Calculated properties

AgCd [P-6m2] by PET-MAD-S 1.6 (machine-learned potential) => formation energy from the elements -0.1 eV/atom; vs lab value: AgCd (Pm-3m): formation enthalpy = -18 kJ/mol
2H-silicon carbide (10-10) surface [P63mc], d_slab = 13.3 Å, hydrogen termination by PBEsol => surface formation energy with respect to the bulk and H2 molecules -0.013 J m⁻²
NbSi2C3 [P3m1], neutral Si-site vacancy (site 1 of 2), relative to the pure elements, supercell of 24 atoms by MACE-MPA-0 (machine-learned potential) => formation energy E_f 5.8 eV
FeCoB [Fmmm] by PBE => formation energy from the elements -0.3 eV/atom
In2GaS4 [P3m1] by PBE+D3(BJ) => volume 24 Å³/atom
gallium(II) sulfide [P-6m2], atomically thin sheet, layer count 2 by PBE+D3(BJ) => directionally averaged hole effective mass (harmonic mean) 3.974 mₑ
ScTaFe2 [Fm-3m], (110) surface, 4.3 Å film by r2SCAN (remark: doubtful: it includes the strain energy of another functional's geometry) => γ_surf 2.3 J m⁻²
hafnium disulfide [P63mc], atomically thin sheet, layer count 2 by PBE+D3(BJ) => electron affinity χ 5.2 eV